- SnSi₃O₈ (Fmm2, no. 42), lattice fixed to that of GeSi₃O₈: HSE06@PBE calculated direct gap Eg,dir 5.361 eV
- Li₂TaNbO₆ (C2, no. 5), -1% axial strain in the [010] direction: MACE-MPA-0+D3(BJ) (machine-learned potential) cell volume per atom 12 Å3/atom
- NiCu₃ (Pm3̄m, no. 221): PET-OMAD-S (machine-learned potential) longitudinal wave speed cL in a polycrystal 5.078 km/s, polycrystalline transverse sound velocity 2.474 km/s, Debye temperature from elastic constants 371.9 K
- B3 AlP, (110) biaxial strain, ε = -1.2%: GW (G₀W₀@PBE) calculated direct gap Eg,dir 3.981 eV [observed: unstrained AlP (cubic, F-43m): smallest direct gap 3.6 eV (4.2 K, at Γ point)]
- MoSi₄C₅ (P3m1, no. 156), +1.5% axial strain in the [0001] direction: MACE-MPA-0 (machine-learned potential) E_strained − E_unstrained 2.935 meV per atom, σ (uniaxial, tension positive) 5.797 GPa
- TiAl (P6̄m2, no. 187), (0001) biaxial strain, ε = +1%: PBE a-axis length 2.908 Å, cell length c 4.616 Å, theoretical density 3.676 g/cm^3, mean nearest-neighbor separation 2.854 Å, minimum first-shell coordination distance d_min of Al 2.854 Å, longest Al–neighbour distance in the first coordination sphere 2.908 Å [observed: unstrained TiAl (P4/mmm): density 3.91 g/cm³]
- Pb₂ZrTiO₆ (P4mm, no. 99), (001) biaxial strain, ε = +1%: LDA out-of-plane strain ε⊥ for the (001) orientation -1.223 %
- InGa4N5 (R3m): PBEsol cell volume per atom 12 Å3/atom
- SnSi₃C₄ (Amm2, no. 38): PBEsol (remark: doubtful) average high-frequency dielectric constant 7.846
- rock-salt InN (Fm-3m): LDA bulk elastic modulus 189 GPa [observed: bulk modulus 163 GPa (rock-salt, high-pressure phase, zero-pressure value, energy-dispersive XRD)]
- AgAlSeS (I2₁2₁2₁, no. 24): PBEsol E_form -0.7 eV/atom
- HfTi₂VSe₈ (P2, no. 3): PBE mean Se-site bond distance (CN = 3) 2.594 Å
- InB₂N₃ (Cmc2₁, no. 36), (100) biaxial strain, ε = -1.5%: PBEsol cell volume per atom 8 Å3/atom
- ZrSnS4 (P2/m): LDA lowest ω_opt(Γ) (< 0 if imaginary) 43.18 cm⁻¹
- Lu₂Si₂O₇ (Fd3̄m, no. 227), -1% axial strain in the [110] direction: PBEsol (remark: doubtful) reciprocal of the direction-averaged inverse hole effective mass 1.321 m₀
- LaCrGe2 (Cmcm): PBE DOS within ~0.2 eV of EF 0.617 states/eV per atom, spin polarization near EF -13.52 %, max. atomic spin moment ms 3.067 Bohr magnetons
- cubic SnTe: HSE06 calculated direct gap Eg,dir 0.258 eV [observed: band gap 0.18 eV (NaCl type, at L)]
- NiB (Cmcm), -1.5% uniaxial strain along [001]: LDA cell volume per atom 8 Å3/atom [observed: unstrained NiB (Cmcm): volume 8.02 Å³/atom (diffraction)]
- RuCo (Pm3̄m, no. 221): PBEsol total magnetic moment per atom 0.8 μB per atom
- In₃I₂Br (P6̄m2, no. 187): LDA conduction-band effective mass 0.34 m₀
- Nb₃Si (Pm3̄m, no. 221): PBEsol (remark: doubtful: the cell is unstable against strain in DFT) elastic tensor component C11 119.8 GPa, elastic tensor component C12 226.0 GPa, elastic tensor component C44 79.05 GPa
- Cd4Mg2S3Se3 (P3m1): MACE-MPA-0 (machine-learned potential) (remark: without LO-TO splitting) highest optical phonon frequency at Γ 299 cm⁻¹
- SrCdH₄ (Cmc2₁, no. 36), at a pressure of 2 GPa: PBE calculated direct gap Eg,dir 2.115 eV
- rhombohedral Ni3Se2 (R32), -0.5% biaxial strain in the (0001) plane: CHGNet 0.3.0 (machine-learned potential) cell volume per atom 15 Å3/atom [observed: unstrained Ni3Se2 (R32): volume 15.21 Å³/atom (diffraction)]
- LuYSc₂O₆ (P4/mmm, no. 123): PBEsol reciprocal of the direction-averaged inverse hole effective mass 0.633 m₀
- CdHg₄S₅ (I4̄m2, no. 119): Stillinger-Weber (force field) G_VRH 27.25 GPa, Young's modulus (Voigt–Reuss–Hill average) 71.99 GPa, elastic tensor component C11 106.4 GPa, elastic tensor component C12 40.93 GPa, elastic tensor component C13 53.18 GPa, elastic tensor component C33 95.55 GPa
- wurtzite MgO, (101̄0) biaxial strain, ε = +2%: r2SCAN+D3(BJ) calculated E_gap 4.2 eV [observed: unstrained MgO (Fm-3m): band gap 7.8 eV]
- NaSrIn₃P₄ (P4̄3m, no. 215): r2SCAN+D3(BJ) E_form -0.4 eV/atom
- rock-salt HfN (Fm3̄m, no. 225): LDA bulk elastic modulus 309 GPa [observed: bulk modulus 260 GPa]
- C (Fd3̄m, no. 227), at a pressure of 6 GPa: HSE06@PBE calculated E_gap 5.3 eV [observed: C (diamond, Fd-3m) at ambient pressure: band gap 5.5 eV (bulk)]
- Cd₃Zn₅S₈ (P3m1, no. 156): PBEsol reciprocal of the direction-averaged inverse hole effective mass 0.528 m₀
- Pt₂GeSi (Pmc2₁, no. 26), lattice fixed to that of Ni₂GeSi: RPBE DOS within ~0.2 eV of EF 0.187 states/eV per atom